First-principles data

CrGaAl2 (space group I4/mmm); PET-OMat-S (machine-learned potential); shear modulus (Hill average) 75.64 GPa; Young's modulus (Hill average) 184.4 GPa; Poisson's ratio (Hill average) 0.219; longitudinal speed of sound in a polycrystal 6.456 km/s; transverse speed of sound in a polycrystal 3.874 km/s; elastic Debye temperature 523.6 K
In4GaPSb4 (space group R3m); PET-OMat-S (machine-learned potential); shear modulus (Hill average) 18.59 GPa; Young's modulus (Hill average) 48.18 GPa; elastic constant C11 65.44 GPa; elastic constant C12 29.70 GPa; elastic constant C13 20.69 GPa; elastic constant C33 81.59 GPa
KHgNO3Cl2 (space group P63/mmc); SevenNet-l3i5 (machine-learned potential); shear modulus (Hill average) 3.57 GPa; Young's modulus (Hill average) 9.87 GPa; elastic constant C11 22.65 GPa; elastic constant C12 15.96 GPa; elastic constant C13 11.44 GPa; elastic constant C33 13.83 GPa
HSbS2 (space group C2/m); PET-OMat-S+D3(BJ) (machine-learned potential); shear modulus (Hill average) 8.52 GPa; Young's modulus (Hill average) 22.44 GPa; Poisson's ratio (Hill average) 0.317
ZrTaMo$_4$ (space group Cmmm); EAM (force field); shear modulus (Hill average) 91.27 GPa; Young's modulus (Hill average) 241.6 GPa; Poisson's ratio (Hill average) 0.324; longitudinal speed of sound in a polycrystal 5.687 km/s; transverse speed of sound in a polycrystal 2.903 km/s; elastic Debye temperature 378.4 K
Tl$_2$AgSb (space group Amm2); PET-MAD-S 1.6 (machine-learned potential); shear modulus (Hill average) 6.92 GPa; Young's modulus (Hill average) 19.10 GPa; Poisson's ratio (Hill average) 0.379; longitudinal speed of sound in a polycrystal 1.985 km/s; transverse speed of sound in a polycrystal 0.875 km/s; elastic Debye temperature 95.39 K
Ni3Fe (space group I4/mmm); CHGNet 0.3.0 (machine-learned potential); shear modulus (Hill average) 42.76 GPa; Young's modulus (Hill average) 115.0 GPa; elastic constant C11 152.8 GPa; elastic constant C12 103.9 GPa; elastic constant C13 110.5 GPa; elastic constant C33 161.3 GPa
H8Mn3P2O12 (space group P21/c); CHGNet 0.3.0 (machine-learned potential) (remark: not the ground state); shear modulus (Hill average) 18.48 GPa; Young's modulus (Hill average) 49.07 GPa; Poisson's ratio (Hill average) 0.328; longitudinal speed of sound in a polycrystal 4.948 km/s; transverse speed of sound in a polycrystal 2.506 km/s; elastic Debye temperature 393.1 K
Ba$_4$Mg$_3$Zn (space group P4/mmm); PET-OMAD-S (machine-learned potential); shear modulus (Hill average) 10.75 GPa; Young's modulus (Hill average) 26.85 GPa; elastic constant C11 25.78 GPa; elastic constant C12 12.35 GPa; elastic constant C13 14.40 GPa; elastic constant C33 26.49 GPa
Ag$_2$In$_2$STe$_3$ (space group C2); MACE-MPA-0 (machine-learned potential); shear modulus (Hill average) 12.07 GPa; Young's modulus (Hill average) 32.77 GPa; Poisson's ratio (Hill average) 0.358; longitudinal speed of sound in a polycrystal 3.144 km/s; transverse speed of sound in a polycrystal 1.480 km/s; elastic Debye temperature 155.6 K
AgGa$_2$S$_3$I (space group Cm); r2SCAN; shear modulus (Hill average) 18.24 GPa; Young's modulus (Hill average) 47.58 GPa; Poisson's ratio (Hill average) 0.304; longitudinal speed of sound in a polycrystal 3.785 km/s; transverse speed of sound in a polycrystal 2.009 km/s
Mn$_6$FeGaO$_2$ (space group Fm$\bar{3}$m); PET-OMat-S (machine-learned potential); shear modulus (Hill average) 35.43 GPa; Young's modulus (Hill average) 90.14 GPa; elastic constant C11 101.7 GPa; elastic constant C12 47.98 GPa; elastic constant C44 42.67 GPa; Poisson's ratio (Hill average) 0.272
SrCuSb (space group P4/nmm); PBEsol (remark: doubtful: differences from other cells or methods may come from unequal k-meshes, smearings or other settings); shear modulus (Hill average) 28.71 GPa; Young's modulus (Hill average) 72.54 GPa; elastic constant C11 94.04 GPa; elastic constant C12 26.73 GPa; elastic constant C13 34.27 GPa; elastic constant C33 81.33 GPa [experiment: SrCuSb (P63/mmc): shear modulus = 35 GPa (polycrystal, 99% dense, 295 K, sing-around ultrasonics), Young's modulus = 85 GPa (polycrystal, 99% dense, 295 K, sing-around ultrasonics)]
Sc2TeS (space group P4/mmm); PET-OMAD-S (machine-learned potential); shear modulus (Hill average) 40.50 GPa; Young's modulus (Hill average) 105.1 GPa; elastic constant C11 140.2 GPa; elastic constant C12 95.13 GPa; elastic constant C13 23.21 GPa; elastic constant C33 213.7 GPa
Rb$_2$GeSb$_2$ (space group Ibam); SevenNet-0+D3(BJ) (machine-learned potential); shear modulus (Hill average) 6.02 GPa; Young's modulus (Hill average) 15.58 GPa; Poisson's ratio (Hill average) 0.294; longitudinal speed of sound in a polycrystal 2.242 km/s; transverse speed of sound in a polycrystal 1.211 km/s; elastic Debye temperature 118.3 K
Ni$_2$RhAl$_5$ (space group Imm2); SevenNet-l3i5 (machine-learned potential); shear modulus (Hill average) 29.94 GPa; Young's modulus (Hill average) 84.34 GPa; Poisson's ratio (Hill average) 0.408; longitudinal speed of sound in a polycrystal 5.938 km/s; transverse speed of sound in a polycrystal 2.335 km/s; elastic Debye temperature 331.5 K
In$_3$PAsSb (space group P3m1); PET-OMat-S (machine-learned potential); shear modulus (Hill average) 20.90 GPa; Young's modulus (Hill average) 54.22 GPa; elastic constant C11 75.65 GPa; elastic constant C12 29.70 GPa; elastic constant C13 26.60 GPa; elastic constant C33 83.66 GPa
MnFe$_4$Al$_3$ (space group P4/mmm); PBEsol; shear modulus (Hill average) 118.5 GPa; Young's modulus (Hill average) 298.9 GPa; elastic constant C11 319.4 GPa; elastic constant C12 164.4 GPa; elastic constant C13 155.4 GPa; elastic constant C33 290.4 GPa
YTiAu$_6$ (space group P1), P1 atomic arrangement with 67% mixed pairs; PET-OMat-S (machine-learned potential); shear modulus (Hill average) 34.73 GPa; Young's modulus (Hill average) 94.79 GPa; highest zone-centre vibration of the computed cell 197.2 cm⁻¹; energy relative to the Pmm2 order 7.375 meV/atom; Poisson's ratio (Hill average) 0.365; longitudinal speed of sound in a polycrystal 3.337 km/s
rutile TiO$_2$; r2SCAN; shear modulus (Hill average) 118.8 GPa; Young's modulus (Hill average) 304.9 GPa; energy relative to the Pbcn structure 3.69 meV/atom; Poisson's ratio (Hill average) 0.283 [experiment: shear modulus = 111.5 GPa (polycrystal, 298 K, density 4250 kg/m3, read from graph), Young's modulus = 284.2 GPa (rutile, polycrystal, 298 K), Poisson's ratio = 0.27 (rutile)]
Al$_3$PAs$_2$ (space group P$\bar{3}$m1); GFN1-xTB (tight binding); shear modulus (Hill average) 37.74 GPa; Young's modulus (Hill average) 99.14 GPa; elastic constant C11 137.5 GPa; elastic constant C12 57.61 GPa; elastic constant C13 71.77 GPa; elastic constant C33 119.9 GPa
V6GaPt (space group Pm-3); MACE-MPA-0 (machine-learned potential); shear modulus (Hill average) 68.14 GPa; Young's modulus (Hill average) 178.0 GPa; elastic constant C11 246.9 GPa; elastic constant C12 106.5 GPa; elastic constant C44 66.82 GPa; Poisson's ratio (Hill average) 0.306
MoTlOF$_2$ (space group Imma), atomic ordering with C2/m symmetry; PET-OMat-S (machine-learned potential) (remark: doubtful: it relaxed to a cell whose proportions differ from the given one's by over 8%); shear modulus (Hill average) 38.42 GPa; Young's modulus (Hill average) 100.6 GPa; highest zone-centre vibration of the computed cell 734.1 cm⁻¹; energy relative to the P4/mmm order -37.09 meV/atom; Poisson's ratio (Hill average) 0.309; longitudinal speed of sound in a polycrystal 4.343 km/s
Be2Cd2Se3Te (space group C2); PET-MAD-S 1.6+D3(BJ) (machine-learned potential); shear modulus (Hill average) 28.10 GPa; Young's modulus (Hill average) 72.77 GPa; Poisson's ratio (Hill average) 0.295; longitudinal speed of sound in a polycrystal 4.208 km/s; transverse speed of sound in a polycrystal 2.270 km/s; elastic Debye temperature 264.8 K